Computed values

Zn8Se2Te5S in Pm; GGA-PBE; ΔHf: -0.54 eV/atom
Si4Ge3C in P-43m; r²SCAN (remark: doubtful: it includes the strain energy of another functional's geometry); ΔH_mix relative to SiC (F-43m) and SiGe (F-43m): 283.8 meV per atom
VCr2AlO6 in R3, point defect Sn_Al, 1 of 4 replaced; PBE+U (remark: not the ground state); total magnetization of the cell: 33 μ_B; largest atomic spin magnetic moment: 3.062 μ_B
ordered Ta0.8Nb0.2N in P-6m2, point defect H_i (q = 0), relative to the pure elements, supercell of 40 atoms; r²SCAN; formation energy: 1.06 eV
ScBi2SbTe6, point defect Ga_Bi (site 2 of 2) in a sheet, 1 of 4 replaced; GGA-PBEsol; substitution energy E_sub: 0.37 eV
wurtzite GaP in P63mc, (11-20) surface, 7.8 Å film; revPBE; computed direct gap Eg,dir: 2.077 eV; vs observed: GaP (P63mc): band gap 2.19 eV (nanostructure, film, 10 K, photoluminescence excitation)
Ta2Sn2Se3S5, two-dimensional (2D) nanosheet; GGA-PBE (remark: doubtful: it includes the strain energy of another functional's geometry); mixing enthalpy ΔH_mix with respect to TaSnS4 and TaSnSe4 in the same 2D structure: -7.260 meV per atom
CaZn2Sb2 in P-3m1, (10-11) surface, 6.9 Å film; GGA-PBE; valence band maximum below the vacuum level: 4.26 eV
Co2NiSi6 in I4/mmm, neutral Si-on-Co antisite, 45-atom cell; GGA-PBE; D(E) averaged from about 0.4 eV below to about 0.4 eV above EF: 0.226 states/eV per atom
Li2GaAlO4(010) surface in C2/m, 4.3 Å thick film; SevenNet-0 (machine-learned potential); surface energy: 1.73 J/m²
CsRbCaZnBr6 in F-43m; PET-MAD-S 1.6 (machine-learned potential); bulk modulus: 26 GPa
InAlZnO4(11-20) surface in R3m, 6.6 Å thick film; HSEsol; valence band maximum below the vacuum level: 7.28 eV
Ca3MgCl8 in C2/m; PBE+D3(BJ); volume: 26.2 Å³/atom
Hf2TiC3 in P2/m; GGA-PBEsol; D(E) averaged from about 0.4 eV below to about 0.4 eV above EF: 0.154 states/eV per atom
fct iron platinum, point defect V_Pt (q = 0), supercell of 32 atoms, under platinum-rich conditions; GGA-PBEsol; formation energy: 2.62 eV
MgY2 in R32, neutral Mg-on-Y antisite (next to 6 Mg and 6 Y), 24-atom cell, Y-rich; DFT-LDA (remark: doubtful: it includes the strain energy of another functional's geometry); formation energy: 0.14 eV
ordered W0.5Mo0.5C(100) surface in Imm2, 4.4 Å thick film; GGA-PBE; mean NN distance: 2.083 Å; distance between the top and bottom atomic planes of the slab: 2.728 Å; shortest interatomic distance d_min: 2.039 Å
MnHgTe2(11-20) surface in R3m, 4.5 Å thick film; GGA-PBEsol (remark: not the ground state); mean NN distance: 2.664 Å; distance between the top and bottom atomic planes of the slab: 2.912 Å; shortest interatomic distance d_min: 2.633 Å
MgCdZn2Te4(010) surface in Cm, 4.4 Å thick film; MACE-MPA-0 (machine-learned potential); surface energy: 0.18 J/m²
Ag2Ga2TeSe3 in Fmm2, point defect Pb_Ga, 1 of 8 replaced; PET-OMat-S (machine-learned potential); substitution energy E_sub: 0.77 eV
TaNb2V2N5 in P3m1, Cr substituting for V (site 2 of 2), 25% Cr; GGA-PBEsol (remark: doubtful); unit-cell edge length a: 2.859 Å; unit-cell edge length c: 13.79 Å; mean distance between the dopant and its 6 nearest neighbours: 2.078 Å; relative change in volume per atom: -0.401 %
TiNi2AuZn2 in P4mm; GGA-PBE; volume: 13.9 Å³/atom
Hf2Ti3N5 in Immm, (001) surface, 15.3 Å film; GGA-PBEsol; D(E) averaged from about 0.2 eV below to about 0.2 eV above EF: 0.494 states/eV per atom
Ge2SiN4 in Imma, point defect Bi_Ge (6-fold site), 1 of 8 replaced; PBE+D3 (remark: doubtful: it includes the strain energy of another functional's geometry); substitution energy E_sub: 5.51 eV